| Compound | Symmetry | System | Theory | Calculated band gap E_g [eV] | measured |
|---|---|---|---|---|---|
| cubic AlPtMgLi | F-43m | - | r²SCAN | 0.00 | - |
| rhombohedral sodium gallate (NaGaO2) | R-3m | - | HSE06 | 5.12 | - |
| monoclinic Mo4SrBa5O18 | C2 | - | HSE06 | 4.38 | - |
| orthorhombic CuBiTe2 | Pnma | - | HSE06 | 0.73 | - |
| tetragonal Zr6MnLi2Cl15 | I4/mmm | - | HSE06 | 1.94 | - |
| triclinic Ir6InY17O36 | P1 | - | r2SCANh | 3.30 | - |
| monoclinic W2AgYO8 | C2/m | - | HSE06 | 4.50 | - |
| orthorhombic Y3SbO7 | Cmcm | - | r²SCAN | 3.84 | - |
| monoclinic copper germanium selenide (Cu2GeSe3) | Cc | - | HSE06 | 0.60 | band gap 0.81 eV (300 K, optical absorption edge) |
| calcite-type gallium borate | R-3c | - | evGW0 | 7.58 | - |
| tetragonal SnZnCuAgTe4 | I-4 | - | r2SCAN+rVV10 | 0.15 | - |
| defect chalcopyrite zinc indium telluride | - | - | HSE06 | 1.72 | band gap 1.4 eV (roughly, a direct gap, at an unstated temperature, by optical absorption) |
| triclinic La2TaNbP4O24S2 | P1 | - | HSEsol | 4.28 | - |
| triclinic TaTi8AlCa10Si10O50 | P-1 | - | r2SCAN+U | 3.44 | - |
| orthorhombic Cu3AsS4 | - | - | GGA-PBEsol | 0.00 | band gap 1.36 eV |
| triclinic ZrSr16Si7O32 | P1 | treated as non-magnetic | r2SCAN0 | 7.20 | - |